{"formula": "Ag2HgS3SiTe", "sg": "Cm, #8", "xc": "PBEsol", "atomic volume [Å³ per atom]": 23.5}
{"formula": "Se3Sr", "sg": "P-421m, #113", "xc": "r²SCAN+rVV10", "heat of formation [eV atom⁻¹]": -1.16}
{"formula": "Hg2MgSTe2", "sg": "P1, #1", "xc": "PBEsol", "atomic volume [Å³ per atom]": 30.6}
{"formula": "ZrCuSiAs-type AsLaOZn", "case": "Hg_Zn, 1 in 8", "measured": "undoped AsLaOZn (tetragonal ZrCuSiAs-type, P4/nmm): band gap = 1.5 eV (quoted from earlier work)", "xc": "DD-r²SCANH", "computed widest band gap in the vicinity of the Fermi level [eV]": 1.386, "computed energy separation between the highest filled and lowest empty states [eV]": 1.386}